Simulation summary

PBE+D3(BJ) gives WMoSe4 in P-6m2 (+3.6% biaxial strain in the (0001) plane) a lowest optical phonon at the zone centre (negative if imaginary) of 26.25 cm⁻¹.
PBE+D3(BJ) predicts that Cd3Te4Zn in P-43m (remark: without LO-TO splitting) has a highest zone-center phonon frequency of 167 cm-1.
PBEsol gives LaAgW2O8 in C2/m a mean electron effective mass of 1.41 m_e.
PET-OMAD-S (machine-learned potential) predicts that HfTiRu2O8 in P2/m (+1.2% uniaxial strain along [100]) has an energy relative to the unstrained cell of 0.433 meV/atom and a uniaxial stress, positive in tension of 1.287 GPa.
PBEsol gives AuCr2GaO4 in C2/m (-2% (001) biaxial strain) (remark: not the ground state) a volume of 11.2 Å³/atom.
PBE predicts that hafnium nitride in P63/mmc has a volume of 11.7 Å³/atom. In experiments on HfN (Fm-3m), the volume is 11.53 Å³/atom (diffraction).
HSE06@PBE gives Ba2S6SbTa in R-3 a calculated band gap of 1.25 eV.
optB88-vdW predicts that HfSeTe in P3m1 (constrained to the PdTeSe lattice) has a density of states within about 0.2 eV of the Fermi level of 0.156 states/eV per atom and a mean Fermi velocity of 4.614 10⁵ m/s.
r²SCAN predicts that Nb3O8V in Cmmm (under uniaxial strain of -1% in the [010] direction) (remark: not the ground state; doubtful: the result may have an error that comes from the set-up or the analysis) has a largest spin moment on one atom of 1.753 μB.
PBE gives wurtzite indium arsenide (under biaxial strain of +3% in the (0001) plane, other dimensions fixed) a mean distance to the nearest neighbour of 2.713 Å, a shortest distance from In to its first shell of neighbours of 2.713 Å and a longest distance from In to its first shell of neighbours of 2.732 Å.
PET-OMat-S (machine-learned potential) gives CuCoSeTe in R3m an elastic constant C44 of 18.90 GPa, a Poisson's ratio (Hill average) of 0.388, a longitudinal speed of sound in a polycrystal of 3.786 km/s, a transverse speed of sound in a polycrystal of 1.618 km/s and an elastic Debye temperature of 208.7 K.
non-SCC DFTB (tight binding) predicts that α-cristobalite silica (+1.2% (001) biaxial strain) has a volume of 13.9 Å³/atom. Experimentally, unstrained SiO2 (P41212) has a volume of 14.11 Å³/atom (10 K, diffraction).
SCAN gives Hf2NiCu in Amm2 (+1% biaxial strain in the (001) plane) a calculated band gap of 0.00 eV.
TPSS predicts that CoMnOS in Cm has a largest spin moment on one atom of 3.757 μB.
PBE predicts that GeSi3 in Pm (-4.5% (001) biaxial strain) has a volume of 19.8 Å³/atom.
PBEsol predicts that Bi2FeO6Ru in R3 (-2% (0001) biaxial strain) has a volume of 12.1 Å³/atom.
PBEsol predicts that As4GaSb3 in R3m (constrained to the GaAl3As4 lattice) has a density of states within about 0.2 eV of the Fermi level of 0.368 states/eV per atom.
PBEsol predicts that PtCdSi in F-43m has a lowest optical phonon at the zone centre (negative if imaginary) of 175.6 cm⁻¹.
PBE+U gives F4NiO4V3 in Ama2 a net magnetic moment of 0.08 μB/atom.
GFN1-xTB (tight binding) predicts that As4BGa2In in P3m1 has an elastic constant C44 of 22.80 GPa, a Poisson's ratio (Hill average) of 0.338, a Vickers hardness (empirical estimate) of 3.994 GPa, a longitudinal speed of sound in a polycrystal of 4.460 km/s, a transverse speed of sound in a polycrystal of 2.205 km/s and an elastic Debye temperature of 264.8 K.
PBEsol predicts that Co2Fe3 in Fmmm has a net magnetic moment of 2.11 μB/atom.
r²SCAN gives AsCoNiP in Pmm2 a calculated band gap of 0.00 eV.
SevenNet-0 (machine-learned potential) gives indium in Im-3m an energy relative to the R-3m structure of 11.63 meV/atom.
PBE predicts that CoNiPdPt in Cmmm (under uniaxial strain of +0.5% in the [001] direction) has a longest distance from Pd to its first shell of neighbours of 2.805 Å and a mean transverse strain of -0.149 %.